Simulation summary

* Ta4BC3 [Cmcm, #63]: r²SCAN+rVV10 theoretical electronic band gap 0.00 eV
* ordered Hf0.5Ti0.5O2 [C2/c, #15]: r2SCAN meta-GGA theoretical electronic band gap 3.56 eV [measured: Hf0.5Ti0.5O2 (orthorhombic, Pbcn): optical gap = 3.42 eV (film, annealed, indirect allowed transition, XPS Hf:Ti 0.38:0.62, optical absorption)]
* BiVS2 [P63/mmc, #194]: r2SCAN meta-GGA theoretical electronic band gap 0.00 eV
* KRhO2 [P63/mmc, #194]: r2SCAN meta-GGA theoretical electronic band gap 1.75 eV
* Cs2GeI2Br2 [Fmm2, #42]: DD-r²SCANH with spin-orbit coupling theoretical electronic band gap 2.87 eV
* Mg2WRe2O12 [C2/c]: HSE06 hybrid DFT theoretical electronic band gap 4.55 eV
* K2SrMgI6 [Cmc21, #36]: HSE06 hybrid DFT theoretical electronic band gap 4.53 eV
* Ca2GaSiC6 [P-6m2, #187]: r2SCAN meta-GGA theoretical electronic band gap 0.00 eV
* KSn2F5 [P-1]: r²SCAN+rVV10 theoretical electronic band gap 3.45 eV
* Sb2SeS2 [R3m, #160]: r²SCAN+rVV10 theoretical electronic band gap 0.48 eV [measured: Sb2SeS2 (alloy, Pnma): band gap = 1.42 eV (film, optical transmission)]
* NaLiAl2Te4 [I-4]: HSE06 hybrid DFT theoretical electronic band gap 3.26 eV
* Li3Pd4Pb [I4/mmm, #139]: r2SCAN meta-GGA theoretical electronic band gap 0.00 eV
* SrH2 [P4/nmm, #129]: HSE06 hybrid DFT theoretical electronic band gap 4.03 eV
* TiO(SO4) [Cmc21, #36]: r²SCAN+D4 theoretical electronic band gap 3.11 eV
* YAu9 [P4/m, #83]: r2SCAN meta-GGA theoretical electronic band gap 0.00 eV
* SrGe2Se3 [P-3m1, #164]: r²SCAN+rVV10 theoretical electronic band gap 1.00 eV